Computed values

| Crystal | Space group | Case | measured | Theory | Remark | Result |
|---|---|---|---|---|---|---|
| monoclinic TiPt3Si4 | Pm, no. 6 | -2.25% biaxial strain in the (001) plane | - | r2SCAN | - | E_strain 12.91 meV per atom; avg. in-plane stress (+ = tension) -6.158 GPa |
| vacancy-ordered double perovskite Cs2PdI6 | - | - | a = 11.332 Å (single crystal, single-crystal X-ray diffraction) | PBEsol | - | lattice parameter a 11.18 angstrom; density ρ 5.391 g/cm^3; average nearest-neighbour interatomic distance 2.968 angstrom |
| monoclinic Li2ScYS4 | C2/m, no. 12 | - | - | LDA | doubtful: it includes the strain energy of another functional's geometry | heat of formation -1.96 eV atom⁻¹ |
| Ba2ZrTiO6 | P4/mmm | -2.4% biaxial strain in the (110) plane, other dimensions held | - | rigid-ion Morse (force field) | - | E_strain 21.56 meV per atom; avg. in-plane stress (+ = tension) -11.24 GPa |
| monoclinic ZrMo3Te8 | Pm, no. 6 | - | - | r2SCAN | - | density of electronic states g(E) within roughly 0.4 eV on either side of the Fermi level 0.476 states/eV per atom |
| ZrGeSi2O8 | C2 | - | - | PBEsol | - | density ρ 2.807 g/cm^3; average nearest-neighbour interatomic distance 1.665 angstrom; lattice parameter a 7.463 angstrom; b 7.434 angstrom; lattice parameter c 7.423 angstrom; interaxial angle β in the conventional cell 90.93 degrees |
| monoclinic TiMo7 | P2/m, no. 10 | - | - | PBE | - | shortest Mo nearest-neighbour distance 2.716 angstrom; d_max from Mo to its first coordination shell 2.753 angstrom |
| MgZnGe2O6 | R3 | +2% biaxial strain in the (0001) plane, other dimensions held | - | rigid-ion Morse (force field) | - | E_strain 12.38 meV per atom; avg. in-plane stress (+ = tension) 9.663 GPa |
| rhombohedral zinc silicon nitride (ZnSiN2) | R3m, no. 160 | - | - | PET-OMAD-S+D3(BJ) (machine-learned potential) | - | lowest zone-centre optic mode frequency (negative when imaginary) 177.5 cm-1 |
| monoclinic GaVS2Se2 | P2/m, no. 10 | +1.8% shear strain between [010] and [100] | - | PBE+D3(BJ) | - | average nearest-neighbour interatomic distance 2.417 angstrom; shortest V nearest-neighbour distance 2.343 angstrom; d_max from V to its first coordination shell 2.485 angstrom |
| MoSSe | P-3m1 | +4.5% uniaxial strain along [0001] | - | PBE+D3(BJ) | - | low-frequency dielectric constant 12.9 |
| rhombohedral PbSi4C5 | R3m, no. 160 | -2.4% biaxial strain in the (0001) plane | - | r2SCAN | - | electron effective mass 0.39 m₀ |
| orthorhombic Rb2Se3 | Cmc2_1, no. 36 | -1.5% uniaxial strain along [010] | - | vdW-DF-C09 | - | electron effective mass 0.52 m₀ |
| LiH2OCl | Cmcm | -0.75% biaxial strain in the (100) plane | - | HSE06 | - | theoretical lowest direct bandgap 6.854 eV |
| orthorhombic tridymite (silicon(IV) oxide) | C222_1, no. 20 | +1% biaxial strain in the (001) plane | - | PBEsol | - | d_max from O to its first coordination shell 1.621 angstrom; relative change in the (001) interplanar spacing 0.098 % |
| tetragonal K2ZrWS6 | P4/mmm, no. 123 | - | - | r2SCAN | - | density of electronic states g(E) within roughly 0.2 eV on either side of the Fermi level 0.347 states/eV per atom |
| rhombohedral Zn5S4Se | R3m, no. 160 | +2% uniaxial strain along [0001] | - | PBEsol | - | strain averaged over the two transverse directions -0.477 % |
| epsilon-dititanium nitride | P4_2/mnm, no. 136 | -0.8% biaxial strain in the (001) plane | - | rSCAN | - | density of electronic states g(E) within roughly 0.2 eV on either side of the Fermi level 0.459 states/eV per atom |
| monoclinic LiAgCoF4 | P2, no. 3 | - | - | PBE+U | - | heat of formation -2.23 eV atom⁻¹ |
| tetragonal HfCuGe | I4/mmm, no. 139 | - | - | PBE | - | density of electronic states g(E) within roughly 0.2 eV on either side of the Fermi level 0.272 states/eV per atom |
| ζ-Fe2N-type tungsten hemicarbide | - | +1.6% uniaxial strain along [001], other dimensions held | - | PBEsol | - | density of electronic states g(E) within roughly 0.4 eV on either side of the Fermi level 0.477 states/eV per atom; E_strain 5.470 meV per atom; tension-positive uniaxial stress 8.751 GPa |
| PbSiN2 | P3m1 | +1% biaxial strain in the (0001) plane, other dimensions held | - | PBE+D3(BJ) | - | average nearest-neighbour interatomic distance 1.893 angstrom; shortest Pb nearest-neighbour distance 2.251 angstrom; d_max from Pb to its first coordination shell 2.251 angstrom |
| NiSnO3 | R3c | - | - | rigid-ion Morse (force field) | - | stiffness matrix element C44 105.3 GPa; Poisson's ratio (Hill) 0.273; polycrystalline longitudinal elastic wave velocity vl 6.889 km/s; transverse acoustic velocity vT in polycrystalline form 3.853 km/s; Debye temperature from elastic wave velocities 572.9 K |
| LiCr3Al8O17 | Cm | - | - | PBE+U | - | volume 11.4 Å³/atom |
| monoclinic KH2PO3S | Cm, no. 8 | +1% biaxial strain in the (100) plane | - | PBE | - | hole eff. mass (directional harmonic avg.) 7.418 m₀; E_strain 0.283 meV per atom; avg. in-plane stress (+ = tension) 0.300 GPa |
| Pb4IBr7 | Cm | - | - | PET-OMAD-S (machine-learned potential) | - | heat of formation -0.97 eV atom⁻¹ |
| orthorhombic Sn3S2Se | Immm, no. 71 | -3% biaxial strain in the (100) plane | - | PBEsol | - | E_strain 16.38 meV per atom; avg. in-plane stress (+ = tension) -3.437 GPa |
| cubic PbZrO3 | Pm-3m | - | PbZrO3 (Pbam): electronic permittivity = 4.8, refractive index = 2.2 (at 589 nm, greatest principal value) | PBEsol | - | direction-averaged optical dielectric constant 6.963; long-wavelength index of refraction (isotropic average) 2.639; birefringence (ne − no) 0.000 |
| Nb2AsP | Imm2 | +2% biaxial strain in the (001) plane, other dimensions held | - | PBE | - | average nearest-neighbour interatomic distance 2.601 angstrom; shortest Nb nearest-neighbour distance 2.566 angstrom; d_max from Nb to its first coordination shell 2.663 angstrom |
| β-stannous selenide | - | - | formation enthalpy = -94.5 kJ/mol, or -0.49 eV/atom (β, 298 K) | MACE-MPA-0 (machine-learned potential) | doubtful: it includes the strain energy of another functional's geometry | heat of formation -0.43 eV atom⁻¹ |
| orthorhombic carbon (C) | Fmmm, no. 69 | -1% uniaxial strain along [100] | unstrained C (Fmmm): volume = 8.74 Å³/atom (diffraction) | LDA | - | volume 8.3 Å³/atom |
| Au6SnSb | Pmm2 | on the lattice of Cu6SnSb | - | PBE | - | average nearest-neighbour interatomic distance 2.702 angstrom; average nearest-neighbor distance at the 12-coordinate Au site 2.759 angstrom |